First-principles data

[r2SCAN meta-GGA] yttrium palladium borocarbide (YPd2B2C) (I4/mmm): formation energy per atom = -0.6 eV atom⁻¹
[r2SCAN meta-GGA] BaPdP (P63/mmc): formation energy per atom = -1.1 eV atom⁻¹
[r2SCAN+rVV10] rubidium dichloroiodate (RbICl2) (P21/c): formation energy per atom = -1.3 eV atom⁻¹; vs lab value: RbICl2 (Pnma): formation enthalpy = -491.3 kJ/mol (powder, reaction calorimetry with aqueous silver nitrate)
[r2SCAN meta-GGA] NaPd3 (R-3m): formation energy per atom = -0.1 eV atom⁻¹
[r2SCAN+rVV10] LaAlSi2 (P-3m1): formation energy per atom = -0.6 eV atom⁻¹
[r2SCAN meta-GGA] LaPtPb (P-62m): formation energy per atom = -1.0 eV atom⁻¹
[r2SCAN+D4] WSb2O6 (Fmm2): formation energy per atom = -1.9 eV atom⁻¹
[vdW-DF3-opt2] Ti2CO2 (R-3m): formation energy per atom = -2.2 eV atom⁻¹
[optB86b-vdW] CuPt-ordered GaAlAs2: formation energy per atom = -0.4 eV atom⁻¹
[HSE06 hybrid DFT] nordenskiöldine (CaSn(BO3)2): formation energy per atom = -2.5 eV atom⁻¹
[r2SCAN meta-GGA] LiSiC2 (P-3m1): formation energy per atom = 0.2 eV atom⁻¹
[r2SCAN meta-GGA] TbRu2CP (Cmcm): formation energy per atom = -0.8 eV atom⁻¹
[r2SCAN meta-GGA] CsAu4 (Fmmm): formation energy per atom = -0.2 eV atom⁻¹
[HSE06 hybrid DFT] dimagnesium silicate (Mg2SiO4) (I4/mmm): formation energy per atom = -2.5 eV atom⁻¹; vs lab value: Mg2SiO4 (Pnma): formation enthalpy = -2174 kJ/mol, or -3.2189 eV/atom (298 K)
[r2SCAN meta-GGA] scheelite-type potassium tetraoxorhenate(VII): formation energy per atom = -2.1 eV atom⁻¹; vs lab value: formation enthalpy = -1097 kJ/mol (298 K)
[r2SCAN meta-GGA] AgHg2AlS4 (I-42m): formation energy per atom = -0.6 eV atom⁻¹